Calculated properties

SiS₂ [Pnnm] by SCAN => cell volume per atom 17 A^3/atom; vs expt.: SiS2 (I-42d): volume = 21.34 Å³/atom (diffraction)
Zn₃CdSe₄ [R3m], +2.4% (11-20) biaxial strain by DFT-PBEsol => cell volume per atom 24 A^3/atom
CdCsSb [P6₃/mmc] by r2SCANh => theoretical band gap 0.9 eV
Cd₂Na₃Cl₇ [I4/mmm] by SevenNet-0 (machine-learned potential) => frequency of the lowest Γ-point optical mode (negative values denote imaginary frequencies) -102.8 1/cm
MoTaSi₃C₅ [R3m] by HSE12s => theoretical band gap 0.0 eV
NiPtHf₂ [Amm2] by DFT-HSE06 => electronic density of states near the Fermi level (within about 0.2 eV) 0.446 states/eV per atom, mean Fermi speed 4.203 10⁵ m/s
BaSeSO₆ [R3], +1.6% (0001) biaxial strain by HSE06+BSE => exciton binding energy (lowest direct state) 2.872 eV, excitation energy of the lowest-lying bright excitonic state 3.562 eV, n at 589 nm including e–h interaction 1.650
CuLu₃O₆ [P-1], +3% axial strain in the [100] direction by DFT-PBEsol => cell volume per atom 12 A^3/atom
Mg2Pt3Si [R-3m] by SevenNet-l3i5 (machine-learned potential) => frequency of the lowest Γ-point optical mode (negative values denote imaginary frequencies) -36.91 1/cm
Ta₂MgC [P6₃/mmc] by DFT-PBEsol => formation energy per atom -0.3 eV per atom
IrSr₂O₃ [Immm] by DFT-HSE06 => formation energy per atom -2.0 eV per atom
Y₂O₂Se [P-3m1] by DFT-r2SCAN => cell volume per atom 17 A^3/atom